crystal  symmetry  system  theory  result  experiment
Ba2Hg6Sc3CrRu4O24  R-3  -  r²SCAN+rVV10  shear modulus 73 GPa; Young's modulus 194 GPa  -
HTB-FeF3  -  -  r²SCAN+U  volume 14.9 Å³ per atom  FeF3 (R-3c): volume 12.98 Å³/atom (diffraction)
SrCoMoN3  P21  -  r²SCAN+rVV10  volume 14.5 Å³ per atom  -
TiCu3Au2  Cmcm  -  DFT-r2SCAN  volume 14.2 Å³ per atom  -
FeSc2RuTe6  P4/mmm  -  r²SCAN+rVV10  energy of formation -0.51 eV per atom  -
HfWO5  P-1  -  r²SCAN+rVV10  density 8.74 g/cm³; energy above competing phases 25 meV/atom; cohesive energy 7.15 eV/atom  -
LaY2H6  P4/mmm  -  DFT-r2SCAN  net moment 0.00 μB per atom  -
Y2ZnGeO6  P21/c  -  DFT-r2SCAN  density 6.17 g/cm³; energy above competing phases 22 meV/atom; cohesive energy 5.91 eV/atom  -
Ti5SiSb2  Cmcm  -  DFT-r2SCAN  volume 17.7 Å³ per atom  -
ScNb3B8  P6/mmm  -  DFT-r2SCAN  energy of formation -0.86 eV per atom  -
Y4C2SBrCl  P63mc  -  DFT-HSE06  computed band gap 1.13 eV  -
Cs5Ni2Fe3O10  I-42d  -  r²SCAN+U  density 5.06 g/cm³; energy above competing phases 28 meV/atom  -
Nb8Fe7IrSb8  Imm2  -  DFT-r2SCAN  shear modulus 67 GPa; Young's modulus 175 GPa  -
Nb3Cu  Pm-3n  -  DFT-r2SCAN  volume 16.6 Å³ per atom  -
Ba8Mn3Os4WO24  R-3m  (0001) surface  r²SCAN+U  surface energy 1.20 J/m²  -
RbLuCl3  P63/mmc  -  HSEsol  computed band gap 0.00 eV  -
Ti3MnZn2N  Fd-3m  -  DFT-PBEsol  volume 12.8 Å³ per atom  -
Si2Sb3  C2/c  -  r²SCAN+rVV10  net moment 0.00 μB per atom  -
Zn4BeO5  P21  -  DFT-r2SCAN  volume 10.6 Å³ per atom  -
Ti2MnNiGe2  Pmn21  (103) surface  r²SCAN+rVV10  surface energy 2.10 J/m²  -
Lu2BeO4  C2/m  -  DFT-r2SCAN  volume 9.9 Å³ per atom  -
ZnCr2Te4  Fd-3m  -  DFT-HSE06  computed least direct gap 0.52 eV  -
Ag2AlIO6  Fm-3m  -  r²SCAN+rVV10  bulk modulus 184 GPa  -
CuFeScIrO5  P3m1  -  DFT-r2SCAN  volume 11.7 Å³ per atom  -